Computed values

[SOGGA] CoRh4 [C2/m], (001) facet, 11.2 Å thick layer (remark: doubtful: it includes the strain energy of another functional's geometry): surface energy = 2.9 J/m²
[TM] CsS2Sm [P63/mmc]: energy of formation = -1.8 eV per atom
[DFT-PBEsol] ordered InAs0.5Sb0.5 [I-42d], (110) facet, 13.4 Å thick layer: surface energy = 0.5 J/m²
[DD-PBE0] Ga2AlAs2Sb [Imm2]: calculated band gap = 0.9 eV
[MEAM (force field)] CoPt3 [P4/mmm]: volume = 14 Å³ per atom [experiment: CoPt3 (Pm-3m): volume 14.06 Å³/atom (diffraction)]
[DFT (LDA)] CdNa2Se4Si [I-42m]: energy of formation = -0.8 eV per atom
[vdW-DF-cx] BBiCaS4 [P-1], V_{S}[0] defect (site 1 of 3), 28-atom supercell, referenced to the pure elements: defect formation energy = 3.2 eV
[BLYP] MnPPd [P31m], V_{P}[0] defect (3-fold site), 27-atom supercell: density of states within about 0.4 eV of the Fermi level = 0.648 states/eV per atom, spin polarisation near the Fermi level = -45.33 %, net spin moment of the cell = 24.28 μB, largest spin moment on one atom = 3.279 μB